orthorhombic ScNiZnAl (space group Imm2) was studied in GGA-PBEsol, where its density of electronic states g(E) within roughly 0.4 eV on either side of the Fermi level equals 0.459 states/eV per atom, its polycrystalline shear modulus in the Voigt-Reuss-Hill approximation equals 50.83 GPa, its Hill-averaged Young's modulus equals 133.6 GPa, its Poisson's ratio (Voigt–Reuss–Hill average) equals 0.314, its longitudinal acoustic velocity (polycrystalline average) equals 5.766 km s⁻¹ and its vt (polycrystal) equals 3.001 km s⁻¹. orthorhombic BaCu₂SnSe₄ (space group Ama2) was studied in HISS, where its calculated maximum bandgap in the neighbourhood of the Fermi energy equals 1.976 eV and its calculated HOMO-LUMO gap equals 1.976 eV. Measurements on it find a band gap of 1.72 eV (powder).